DFT results

Al$_{4}$TiO$_{8}$ in C2/m, vanadium substituting for Ti, in the growth limit that most favours this defect / r2SCAN with HSE06 band edges / defect formation energy at mid-gap: -0.05 eV
Ca$_{2}$IrGa in R3m, 193Ir Mössbauer spectroscopy / r2SCAN+rVV10 / quadrupole splitting (QS) at the Ir site: 2.26 mm/s / zz component of the Ir electric-field-gradient tensor in its principal axis system: 14.6 ×10²¹ V/m² / quadrupole asymmetry parameter for iridium: 0.00
LiCrW$_{2}$O$_{8}$ in C2/c / r2SCAN+SOC / magnetocrystalline anisotropy coefficient: 0.051 MJ/m³ / MAE: 0.041 meV per magnetic atom
Mo in Im-3m / PBE0 / atomic volume: 15.4 Å^3/atom [measured: volume = 15.59 Å³/atom (diffraction)]
YCuMnTe3 in Cmcm / r2SCAN+SOC / μ$_{orb}$ of Mn (spins ∥ b): 0.038 μ_B / Mn orbital magnetic moment (spin quantization axis along c): 0.032 μ_B
RbNbO$_{3}$ (rubidium niobate) in P4mm, $\mathrm{Ti_{Nb}}$ defect, in the growth limit that most favours this defect / r2SCAN with HSE06 band edges / formation energy at the VBM for charge state 0: 1.32 eV / formation energy at the VBM for charge state -1: 1.96 eV
MoCoIr2 in Cmcm / r2SCAN+SOC / orbital contribution to the Co magnetic moment with spins oriented along the a axis: 0.043 μ_B / orbital contribution to the Ir magnetic moment with spins oriented along the a axis: 0.009 μ_B / Ir orbital magnetic moment (spin quantization axis along c): 0.004 μ_B
LaNi$_{2}$GeSb in P4/nmm / r²SCAN / second-order elastic constant C$_{44}$: 21.3 GPa
Ti$_{2}$CrAu in P4/mmm, 197Au Mössbauer spectroscopy / r²SCAN / quadrupole splitting (QS) at the Au site: -2.46 mm/s / zz component of the Au electric-field-gradient tensor in its principal axis system: -23.2 ×10²¹ V/m² / quadrupole asymmetry parameter for gold: 0.00
Eu(SH)Br in P6$_{3}$mc / r2SCAN+U / T$_{Curie}$: 1.2 K / magnetic ordering temperature in the mean-field approximation: 1.5 K / Curie–Weiss temperature: 1.5 K / spin-wave bandwidth: 0.15 meV / spin wave stiffness D: 0.55 meV Å² / exchange stiffness coefficient: 0.02 pJ/m
SrLaAgSe$_{2}$S in Cmcm / r2SCAN+rVV10 and r2SCAN / h⁺ polaron eff. mass: 1.6 m₀
Sc$_{4}$RuAg in P4/mmm / r²SCAN / ρλ along the worst axis: 29.2 ×10⁻¹⁶ Ω m² / current spin polarisation P: 7 %
BaTiO$_{3}$ (barium titanium oxide) in C222$_{1}$, $\mathrm{Ta_{Ti}}$ defect, Wyck. 4a, frac. coords. 0.03 0 0, most defect-favoring growth limit / r2SCAN with HSE06 band edges (remark: further charges may be stable) / formation energy at the VBM for charge state 0: 0.27 eV
BaHgCr$_{2}$O$_{8}$ in R$\bar{3}$ / r²SCAN / zz component of the Hg electric-field-gradient tensor in its principal axis system: -1.21 ×10²¹ V/m² / quadrupole asymmetry parameter for mercury: 0.00
Ti$_{4}$RhPd$_{3}$ in P4/mmm / r²SCAN / magnetic ordering temperature in the mean-field approximation: 266 K / maximum magnon propagation speed: 12 km/s
Sc$_{4}$IrAu$_{2}$Zn in R$\bar{3}$m / r²SCAN / zz component of the Ir electric-field-gradient tensor in its principal axis system: 5.26 ×10²¹ V/m² / quadrupole asymmetry parameter for iridium: 0.00 / modulus of the iridium nuclear quadrupole coupling e²Qq/h: 104 MHz / highest Ir NQR frequency: 51.9 MHz / zz component of the Au electric-field-gradient tensor in its principal axis system: 1.78 ×10²¹ V/m² / quadrupole asymmetry parameter for gold: 0.00
Li$_{5}$OsO$_{5}$ in C2/m / r²SCAN / zz component of the Os electric-field-gradient tensor in its principal axis system: 12.8 ×10²¹ V/m² / quadrupole asymmetry parameter for osmium: 0.23 / modulus of the osmium nuclear quadrupole coupling e²Qq/h: 266 MHz / highest Os NQR frequency: 134 MHz
FrVS$_{3}$ in P$\bar{1}$ / r2SCAN+rVV10 shifted to the HSE06 gap / calculated optical absorption onset relative to E$_{g}$: 0.03 eV / photon energy at which the direct absorption coefficient reaches 10 μm⁻¹: 1.72 eV / α$_{dir}$(589 nm): 12 per μm / ideal solar cell efficiency η (thickness L = 0.5 μm, direct absorption): 29.6 %
AlAs/GaPSb (Sb content 25%) heterojunction (substrate: GaAs(001)) / HSE06+SOC (remark: the electron barrier from the first layer into the second and hole barrier from the first layer into the second missed their lab checks) / electron barrier from AlAs into GaP$_{0.75}$Sb$_{0.25}$: 0.219 eV
Y$_{7}$OsBr$_{12}$ in R$\bar{3}$, 189Os Mössbauer spectroscopy / r2SCAN+rVV10 / Os Mössbauer quadrupole coupling constant e²qQ: -9.38 mm/s / zz component of the Os electric-field-gradient tensor in its principal axis system: -13.2 ×10²¹ V/m² / quadrupole asymmetry parameter for osmium: 0.00
Cu(IO$_{3}$)(OH) (copper(II) hydroxide iodate) in Pnma, 300 K / r2SCAN+rVV10 / mode-heat-capacity-weighted average anharmonic linewidth as a percentage of frequency: 1.8
K$_{2}$Ag$_{4}$S$_{3}$ in C2/m, electron carriers / r2SCAN+SOC (remark: The undoped crystal's own electrons and holes change the coefficient by 10 μV/K or more up to 10¹⁸ per cm³ at 600 K and up to 10¹⁹ at 900 K, and the second set's often at heavier doping and lower temperature too. Those values hang on the gap, and on giving electrons and holes the same relaxation time. r2SCAN usually makes a gap too narrow. HSE06 gives these bands a gap of 0.88 eV) / thermopower at 900 K for a doping level of 1e+18 cm⁻³: -16 uV/K
BaAu$_{4}$Sn$_{12}$ in Im$\bar{3}$, 197Au Mössbauer spectroscopy / r²SCAN / quadrupole splitting (QS) at the Au site: 0.81 mm/s / zz component of the Au electric-field-gradient tensor in its principal axis system: 7.60 ×10²¹ V/m² / quadrupole asymmetry parameter for gold: 0.00
alpha-spodumene (LiAlSi$_{2}$O$_{6}$), $\mathrm{Ti_{Al}}$ defect, in the growth limit that most favours this defect / r2SCAN with HSE06 band edges / defect formation energy at mid-gap: -0.18 eV